DFT results

Compound	Space group	Case	Functional	Remark	Result	expt.
monoclinic ordered MoS0.25Se1.75	Cm	+2.4% (100) biaxial strain	PET-MAD-S 1.6+D3(BJ) (machine-learned potential)	-	average volume per atom 21 A^3/atom	-
orthorhombic O3PdSr2	Immm	-	GGA-PBE	-	lattice constant a 3.586 Å; b-axis lattice constant 4.032 Å; c lattice constant 12.89 Å; mass density 5.875 g/cm³; average nearest-neighbor distance ⟨dNN⟩ 2.189 Å; shortest Sr nearest-neighbour distance 2.484 Å	a = 3.978, b = 3.531, c = 12.824 Å (orthorhombic Sr2CuO3 type, 295 K, powder XRD, on the paper's own axes), density 6.06 g/cm³ (X-ray density, X-ray powder diffraction)
rhombohedral GaPt8SbSc2	R3m	-	GGA-PBE	-	density of electronic states g(E) within roughly 0.4 eV on either side of the Fermi level 0.463 states/eV per atom	-
cubic AgAlCoIr	F-43m	-	PET-OMat-S (machine-learned potential)	-	bulk modulus B 165 GPa	-
tetragonal Se2Sn3Te	I4/mmm	-	GGA-PBE	-	average volume per atom 29 A^3/atom	-
ZnTe	F-43m	+0.75% biaxial strain in the (001) plane	GGA-PBEsol	without LO-TO splitting	highest optical phonon frequency at Γ 180 cm-1	unstrained ZnTe (zinc blende, F-43m): highest zone-centre phonon 177 cm⁻¹ (single crystal, 300 K, off-resonance Raman)
spinel CdLu2Se4	-	+0.5% (110) biaxial strain	GGA-PBE	-	average volume per atom 29 A^3/atom	-
rhombohedral N2WZr	R-3m	-	AM05	-	density of electronic states g(E) within roughly 0.2 eV on either side of the Fermi level 0.454 states/eV per atom; Fermi velocity averaged over the Fermi surface 6.339 10⁵ m/s	-
GaBP2	P3m1	+1.6% biaxial strain in the (0001) plane	HSE06@PBE	-	calculated VBM–CBM gap 1.2 eV	-
monoclinic AlO3Sc	C2/m	-0.75% (001) biaxial strain	PET-OMat-S (machine-learned potential)	-	average volume per atom 11 A^3/atom	unstrained AlO3Sc (Pnma): volume 9.30 Å³/atom (293 K, diffraction)
WMo3O12	-	sheet, +1% biaxial strain in its plane	HSE06@PBE	-	calculated smallest valence-to-conduction band gap at the same k-point 4.269 eV	-
WMoCu5Ir	Amm2	-	BLYP	doubtful: it includes the strain energy of another functional's geometry	formation enthalpy 0.2 eV atom⁻¹	-
orthorhombic Br3Cs2I3Pb2	Pmmm	-	HSE	-	calculated VBM–CBM gap 2.1 eV	Br3Cs2I3Pb2 (alloy, Pnma): band gap 2.17 eV (film, 295 K, optical absorption)
orthorhombic HfO8TiW2	Cmm2	-1.5% (001) biaxial strain	PET-OMAD-S (machine-learned potential)	-	average volume per atom 11 A^3/atom	-
tetragonal CN2Nb2Zr	I4/mmm	+3% biaxial strain in (110), no Poisson relaxation	GGA-PBE	-	density of electronic states g(E) within roughly 0.2 eV on either side of the Fermi level 0.418 states/eV per atom	-
OSn	-	2D sheet	GGA-PBEsol	-	lowest zone-center optical phonon frequency (negative if imaginary) 94.37 cm-1	-
rhombohedral AgNi	R-3m	-	MACE-MPA-0 (machine-learned potential)	-	GH 48.37 GPa; Hill Young's modulus EH 128.2 GPa; elastic stiffness c11 215.3 GPa; elastic stiffness c12 98.38 GPa; elastic stiffness c13 69.52 GPa; elastic stiffness c33 201.6 GPa	-
orthorhombic MgO2Pb	Amm2	-	DFT-LDA	doubtful: it includes the strain energy of another functional's geometry	formation enthalpy -1.8 eV atom⁻¹	-
rhombohedral CoSi4V	R-3m	-	SevenNet-l3i5 (machine-learned potential)	-	formation enthalpy -0.4 eV atom⁻¹	-
cubic Fe7Ni	Im-3m	-1.6% (111) biaxial strain	GGA-PBE	-	average volume per atom 11 A^3/atom	-
cubic ordered Ga0.25Al0.75N	P-43m	-	DFT-LDA	-	average volume per atom 10 A^3/atom	-
trigonal HfS3Se3Zr2	P3m1	-4.5% [11-20] uniaxial strain	rev-vdW-DF2	-	strain-induced change in total energy 19.47 meV/atom; applied uniaxial stress (σ > 0 for tension) -5.871 GPa	-
In5YN6	P31m	-	SCAN	-	electron effective mass m* 0.11 m0	-
rhombohedral CdMnS2	R3m	-	r²SCAN	not the ground state	magnetization M 1.2 μB per atom	-
monoclinic GeMg2N4Si	Pc	applied [100]–[010] shear of +4.5%	GLLB-SC	-	calculated VBM–CBM gap 5.8 eV	-
cubic FeHfO6Sr2	Fm-3m	-1.6% (001) biaxial strain	GGA-PBEsol	-	density of electronic states g(E) within roughly 0.2 eV on either side of the Fermi level 0.356 states/eV per atom; spin polarization near EF -100 %; largest atomic spin magnetic moment 1.644 μB; strain-induced change in total energy 8.715 meV/atom; avg. in-plane stress (+ = tension) -7.323 GPa	-
trigonal CoNiSi	P3m1	-	GGA-PBE	-	density of electronic states g(E) within roughly 0.2 eV on either side of the Fermi level 0.728 states/eV per atom	-
trigonal SSeSn	P3m1	using the GeSSe cell parameters	DFT-LDA	doubtful: the gap is so narrow that the bands may be crossed or inverted	calculated VBM–CBM gap 0.0 eV	SSeSn (alloy, P-3m1): band gap 1.59 eV (nanostructure, diffuse reflectance)
orthorhombic CoFe	Pmm2	-1% (001) biaxial strain	MEAM (force field)	-	strain-induced change in total energy 2.938 meV/atom; avg. in-plane stress (+ = tension) -4.194 GPa	-
rock-salt NZr	Fm-3m	-	r²SCAN	-	formation enthalpy -1.9 eV atom⁻¹	formation enthalpy -366 kJ/mol (cubic)
NbSSe	-	sheet	GGA-PBEsol	without LO-TO splitting	highest optical phonon frequency at Γ 373 cm-1	-
Hg2STe	P4/nmm	at 3 GPa	DFT-LDA	-	average volume per atom 23 A^3/atom	-